First-principles data

r²SCAN run on Au₂Y in I4/mmm finished: formation enthalpy = -0.9 eV/atom; vs experimental value: formation enthalpy -253.8 kJ/mol, or -0.8768 eV/atom (high-temperature direct synthesis calorimetry)
HSE run on TlGeCl3 in Pna21, carriers: holes finished: m_h* in the lightest direction (HSE06) = 0.41 m₀, HSE06-calculated hole mass m_h along the highest-mass direction = 0.92 m₀, assured DOS mass m_d* for holes from HSE06 = 0.60 m₀, p-type Fermi surface complexity factor calculated with the HSE06 hybrid functional = 1.0, assured hole Fermi surface complexity factor (HSE06) = 1.0, HSE06 minimum direct VB1–VB2 splitting near the VBM = 0.58 eV
r2SCAN+rVV10 run on Ag₃SiTe₃ in P3̄ finished: crystallographic density D_x = 6.18 g/cm³, E_hull (compound itself excluded from the hull) = 54 meV atom⁻¹, E_coh = 3.15 eV/atom
r2SCAN+U+rVV10 run on Ge₂I₂₄Mn₁₃ in P3̄ (remark: the magnetic order is undecided) finished: magnetic moment per atom = 1.5 μ_B/atom
r²SCAN run on ScAu2Al in Cmcm finished: bulk modulus B = 119 GPa
HSE run on Ca₂O₃Sr in P3̄m1 finished: computed band gap = 5.0 eV
r²SCAN run on (011̄5)-oriented GeLaO₆ScSr surface in R3 finished: surface energy γ = 1.2 J m⁻²
r²SCAN run on (110)-oriented AuCu3-type GdSn₃ surface finished: WF = 4.1 eV
r²SCAN run on Ni4GeB in Pnma, (210) surface, no spin finished: WF = 5.0 eV
r2SCAN+rVV10 run on In3TeSe3 in R-3 finished: rigidity modulus = 15 GPa, Young's modulus E = 40 GPa
the study of doping limits (r2SCAN+rVV10, against HSE06's band edges) run on Ga2GeTe in I-42d finished: p-type pinning energy relative to the VBM = -0.17 eV, E_C − E_F at the n-type doping limit = 0.40 eV
GGA-PBEsol run on Hf2Zr2N5H in C2, (10-1) surface finished: surface energy γ = 1.8 J m⁻²
r2SCAN+U run on AlNi₂O₆Ta in R3 finished: bulk modulus B = 201 GPa
r²SCAN run on (110)-oriented cubic perovskite BaO₃Zr surface (remark: on (110), nearest to O and Zr) finished: r2SCAN dissociative adsorption energy of H₂ (adjacent fragments) = -0.70 eV
r2SCAN+rVV10 run on double perovskite Ca₃O₆Te finished: crystallographic density D_x = 4.46 g/cm³, E_hull (compound itself excluded from the hull) = -75 meV atom⁻¹, E_coh = 5.31 eV/atom
the study of doping limits (r2SCAN, against HSE06's band edges) run on GeO₆Sn₂ in P4₂/mnm finished: p-type pinning energy relative to the VBM = 0.74 eV, E_C − E_F at the n-type doping limit = -2.00 eV
HSE run on IrLa₃O₆ in R3̄ finished: computed band gap = 3.4 eV
r²SCAN run on Ga₃Ni₂Sb in R3m finished: magnetic moment per atom = 0.0 μ_B/atom
r2SCAN+U run on O₁₃Ti₈ in R3̄ finished: maximum magnetic moment on an individual atom = 0.63 μB, spontaneous magnetization = 0.00 T, FM stabilisation energy against the most favourable competing order = -7 meV per magnetic atom
r²SCAN run on CaIrO3 in Pbam finished: formation enthalpy = -1.8 eV/atom
r2SCAN+rVV10 run on TaSe3 in P21/m, (100) surface finished: surface energy γ = 0.3 J m⁻²
r2SCAN+rVV10 run on CaPb2O2Br2 in Pnma finished: bulk modulus B = 19 GPa
r2SCAN+rVV10 run on Ag₂CdGeTe₄ in I4̄ finished: magnetic moment per atom = 0.0 μ_B/atom
HSE run on BiHO₆Se₂ in Cmc2₁ finished: computed band gap = 5.1 eV